DFT results

* TaVWMo (space group Cmmm): r²SCAN lattice parameter along the a axis 6.298 angstrom, cell length b 12.59 angstrom, lattice parameter c 3.157 angstrom, mass density 13.57 g/cm^3, mean nearest-neighbour distance 2.701 angstrom, mean nearest-neighbour (NN) distance of vanadium for a coordination number of 8 2.707 angstrom
* Fe4ZnGaC2 (space group P-6m2): PBEsol lattice parameter along the a axis 2.805 angstrom, lattice parameter c 12.08 angstrom
* NiBaGe (space group Pnma, #62): r²SCAN lattice parameter along the a axis 6.012 angstrom, cell length b 4.177 angstrom, lattice parameter c 12.05 angstrom [experiment: a = 5.969, b = 4.195, c = 11.993 Å (293 K, diffraction, on the paper's own axes)]
* Sc3BPb (space group R-3m, #166): r²SCAN lattice parameter along the a axis 6.616 angstrom, lattice parameter c 8.098 angstrom